Calculated properties

Co8 P8 Se3 Te5 (P1)
functional: evGW@r2SCAN
calculated band gap: 1.20 eV

Fr2NaLi3P2 (Pm)
functional: HSE06 hybrid DFT
calculated band gap: 0.95 eV

BaCu2Si (P63/mmc), (10-10) surface, 3.6 Å film
functional: HSE06 hybrid DFT
calculated band gap: 0.00 eV

AgF2 (I4/mcm), (100) surface, 8.3 Å film
functional: HSE06 hybrid DFT
calculated band gap: 0.91 eV
expt.: bulk AgF2 (alpha-AgF2, Pbca): band gap 2.2 eV (ceramic, spectroscopic ellipsometry)

Lu2 S2 Te1 (Immm)
functional: HLE17
calculated band gap: 2.62 eV

As1 Cu3 Te4(010) (Pmn2₁), 14.3 Å thick film
functional: r2SCAN meta-GGA
calculated band gap: 0.00 eV

Mn2Ni4Zn3 (C2/m)
functional: HISS
calculated band gap: 0.00 eV

Al1 As1 Ga1 P1 (P3m1)
functional: GW (G0W0@r2SCAN)
calculated band gap: 1.96 eV

Pd4 Pt5 Ru1(101) (P4/mmm), 10.8 Å thick film
functional: HSE06 hybrid DFT
calculated band gap: 0.00 eV

KLi2AcBi2 (P-3m1)
functional: DFT (PBEsol)
calculated band gap: 0.62 eV

Na2 Pt1 Se2(100) (Cmc2₁), 7.4 Å thick film
functional: r2SCAN-L
calculated band gap: 0.76 eV

Au1 Bi1, (10-10) film, with a thickness of about 12 Å
functional: DFT (PBEsol)
calculated band gap: 0.00 eV